[LAK] hexagonal close-packed Ti: K0 = 117 GPa; vs measured: bulk modulus 110 GPa (polycrystal, 99.0% Ti, annealed bar)
[optB86b-vdW] B1 LaS: K0 = 87 GPa; vs measured: bulk modulus 89 GPa
[revTPSS, Reuss's bound, as under hydrostatic pressure] reedmergnerite (NaSi3BO8): K0 = 60 GPa; vs measured: bulk modulus 69 GPa (reedmergnerite, single crystal, high-pressure X-ray diffraction)
[PET-MAD, Reuss's bound at 300 K, on a structure that the potential relaxed and DFT didn't] antifluorite Be2B in #225: K0 = 118 GPa; vs measured: bulk modulus 126 GPa (ceramic, ultrasonic velocity)
[HSEsol] O'3-NaNiO2 in #12: K0 = 140 GPa; vs measured: bulk modulus 119.6 GPa (monoclinic Jahn-Teller distorted layered, 290 K, high-pressure neutron powder diffraction)
[RPBE, Reuss's bound, as under hydrostatic pressure] matlockite-type PbBrF (remark: it relaxed far from the starting structure): K0 = 2 GPa
[AM05] YbP in #225: K0 = 73 GPa; vs measured: bulk modulus 104 GPa (295 K, synchrotron powder X-ray diffraction under pressure)
[PET-OMat, Reuss's bound at 300 K, on a structure that the potential relaxed and DFT didn't] B1 YSb: K0 = 54 GPa; vs measured: bulk modulus 58 GPa (synchrotron powder X-ray diffraction under pressure)
[revPBE+D3] La2Zr2O7 in Fd-3m: K0 = 160 GPa; vs measured: bulk modulus 168 GPa (powder, synchrotron XRD in a diamond anvil cell)
[optB86b-vdW] NaOsO3 in #62: K0 = 160 GPa; vs measured: bulk modulus 152 GPa (orthorhombic perovskite, synchrotron XRD compression to 41 GPa)
[LAK] A15 Mo3Si: K0 = 246 GPa
[LDA, Reuss's bound, as under hydrostatic pressure] 1T-VSe2 in P-3m1: K0 = 42 GPa; vs measured: bulk modulus 46.5 GPa (1T trigonal, 300 K, high-pressure powder x-ray diffraction)
[r²SCAN, Reuss's bound at 300 K] alpha-BeH2 in Ibam: K0 = 21 GPa
[PET-OMAD, Reuss's bound at 300 K, on a structure that the potential relaxed and DFT didn't] RhAs3 in #204: K0 = 114 GPa; vs measured: bulk modulus 130 GPa (skutterudite)
[r²SCAN+D3] h-HoMnO3: K0 = 177 GPa
[DFT-PBEsol] fcc Ca in Fm-3m: K0 = 18 GPa; vs measured: bulk modulus 17.6 GPa
[r²SCAN+D4] CsSCN in #62: K0 = 14 GPa; vs measured: bulk modulus 13.2 GPa (adiabatic)
[rev-vdW-DF2] cubic CrN: K0 = 262 GPa; vs measured: bulk modulus 257 GPa (powder, 300 K, synchrotron X-ray diffraction in a large-volume press)
[vdW-DF3-opt2, Reuss's bound, as under hydrostatic pressure] Cs2HgCl4 in Pnma: K0 = 12 GPa
[HSEsol] CeNiC2 in #38: K0 = 147 GPa
[MS2] delta-AlO(OH) in #31: K0 = 168 GPa; vs measured: bulk modulus 152 GPa (powder, static compression)
[DFT (LDA)] Ni3P in #82: K0 = 249 GPa; vs measured: bulk modulus 195 GPa (schreibersite, 298 K, isothermal, 3rd-order Birch-Murnaghan fit, powder and single-crystal data combined, synchrotron XRD compression)
[PBE+D3, Reuss's bound, as under hydrostatic pressure] beta-GaS in #194: K0 = 29 GPa; vs measured: bulk modulus 37 GPa
[DFT (LDA)] cubic BAs: K0 = 147 GPa; vs measured: bulk modulus 148 GPa (cubic)
[r²SCAN+rVV10] Cu3SbSe4 in I-42m: K0 = 69 GPa
[r²SCAN+rVV10] Mg7Si4O14(OH)2 in C2: K0 = 151 GPa; vs measured: Mg1.75SiH0.5O4 (alloy, wadsleyite, Imma): bulk modulus 153 GPa (single crystal, hydrous; K0' fixed at 4, single-crystal X-ray diffraction)
[MS2] cubic TlMnCl3: K0 = 40 GPa
[revPBE+D3] NaMgF3 in Pnma: K0 = 68 GPa; vs measured: bulk modulus 75.7 GPa (orthorhombic perovskite, 298 K, adiabatic, isotropic average)
[BEEF-vdW] BeTe in #216: K0 = 57 GPa; vs measured: bulk modulus 66.8 GPa
[revPBE] YBCO (Ba2YCu3O7): K0 = 94 GPa; vs measured: bulk modulus 106 GPa (powder, 0 K, ultrasonic pulse-echo)
[PBEsol, Reuss's bound at 300 K, on the crystal relaxed again in that] Ti2InC MAX phase: K0 = 133 GPa; vs measured: bulk modulus 148 GPa (211 MAX phase, hexagonal, powder, 300 K, high-pressure synchrotron XRD in DAC)
[BEEF-vdW] modified-fluorite RuO2: K0 = 263 GPa; vs measured: bulk modulus 399 GPa (cubic Pa-3)